Calculated properties

In the lab, In0.5Ga0.5N (alloy, wurtzite, P63mc) shows a band gap of 1.75 eV (film, 295 K, optical absorption). DFT (PBE) gives indium gallium nitride (InGaN2) (space group R-3m) a calculated band gap of 0.6 eV.